DFT results

1. AlPO4 (P21), +2.4% isotropic strain within the (001) plane: SOGGA volume per atom 16.4 Å^3/atom; vs measured: unstrained AlPO4 (P3121): volume = 12.86 Å³/atom (diffraction)
2. tungsten cobalt germanide WCoGe (P63mc): optB86b-vdW volume per atom 13.6 Å^3/atom
3. cesium europium sulfide CsEuS2 (P63/mmc): DFT-r2SCAN density of electronic states g(E) within roughly 0.2 eV on either side of the Fermi level 0.569 states/eV per atom, spin polarization ratio near the Fermi energy 99.98 %, largest atomic spin magnetic moment 6.334 μ_B
4. Ga2Al2As3Sb (Cmm2), uniaxial strain ε = +2% along [010]: MN15 calculated minimum direct band gap 2.239 eV, ΔE vs. the undeformed cell 2.850 meV atom⁻¹, axial stress under uniaxial loading (tensile positive) 1.987 GPa
5. Ta4Nb3 intermetallic (P6/mmm), -3.6% (0001) biaxial strain, out-of-plane dimension fixed: DFT-PBEsol density of electronic states g(E) within roughly 0.2 eV on either side of the Fermi level 0.790 states/eV per atom, ΔE vs. the undeformed cell 71.97 meV atom⁻¹, average in-plane stress (tensile positive) -19.70 GPa
6. NbAsS (Immm), uniaxial strain ε = -1.5% along [001]: DFT-PBEsol first-shell S bond distance (max.) 2.638 Å, avg. transverse strain ε_T 0.513 %
7. Ge3Se4O2 (P1): DFT (LDA) hole conductivity effective mass (directional harmonic mean) 1.133 m_0
8. 2H-ZnSe, -3% isotropic strain within the (10-10) plane: PBEsol+D3(BJ) volume per atom 21.0 Å^3/atom; vs measured: unstrained ZnSe (P63mc): volume = 22.39 Å³/atom (diffraction)